Simulation summary

Experimentally, Ni5Ga3 (Cmmm) has a = 6.72, b = 7.53, c = 3.77 Å (diffraction, on the paper's own axes). With GGA-PBE, we obtain for δ-Ni<sub>5</sub>Ga<sub>3</sub> (+2% uniaxial strain along [100]) a lattice constant a of 6.913 Å, a b of 7.495 Å, a c-axis length of 3.719 Å, a density of 8.663 g/cm^3, an average distance from each atom to its closest neighbor of 2.478 Å and a minimum first-shell coordination distance d<sub>min</sub> of Ga of 2.430 Å.

With rev-vdW-DF2, we obtain for SnZr2WTe8 in P3m1 a D(E) averaged from about 0.4 eV below to about 0.4 eV above E<sub>F</sub> of 0.547 states/eV per atom.

With PET-OMat-S (machine-learned potential), we obtain for tetragonal TaSi<sub>2</sub>C<sub>3</sub> in I-4m2, no. 119 a volume per atom of 11.7 Å³ per atom.

With r²SCAN, we obtain for tetragonal Sr<sub>2</sub>ZrTaO<sub>6</sub> in P4/mmm, no. 123 a D(E) averaged from about 0.2 eV below to about 0.2 eV above E<sub>F</sub> of 0.219 states/eV per atom.

With PET-OMat-S (machine-learned potential), we obtain for tetragonal Ta<sub>2</sub>Be in I4/mcm, no. 140 a ΔH<sub>f</sub> of -0.17 eV per atom.

Calculations on an atomically thin sheet of Sc<sub>2</sub>Se<sub>2</sub>Te with HSE yield a calculated minimum direct energy gap of 1.962 eV.

Calculations on tetragonal ordered Hf<sub>0.5</sub>Ti<sub>0.5</sub>C in P4/mmm, no. 123 with MACE-MPA-0 (machine-learned potential) yield a lowest zone-centre optic mode frequency (negative when imaginary) of 196.6 cm^-1.

With Tersoff (force field), we obtain for wurtzite SiGe in P63mc (-0.8% biaxial strain in the (0001) plane) a lowest zone-centre optic mode frequency (negative when imaginary) of 128.1 cm^-1.